Calculated properties

In the lab, Ce2O3 (P-3m1) shows a highest zone-centre phonon of 409 cm⁻¹ (powder, Raman spectroscopy). harmonic phonons (r2SCAN+U, with PBEsol+U's Born charges) gives A-type cerous oxide a lowest optical phonon at Γ (negative if imaginary) by r2SCAN+U of 101 cm⁻¹, a highest phonon at Γ without the LO shift by r2SCAN+U of 434 cm⁻¹, a lowest phonon among the waves that double the cell (negative if imaginary) by r2SCAN+U of 60 cm⁻¹, a most imaginary phonon (negative, or 0 if there is none) by r2SCAN+U of 0 cm⁻¹, a top of the phonon spectrum by r2SCAN+U of 539 cm⁻¹ and a mean phonon frequency by r2SCAN+U of 253 cm⁻¹.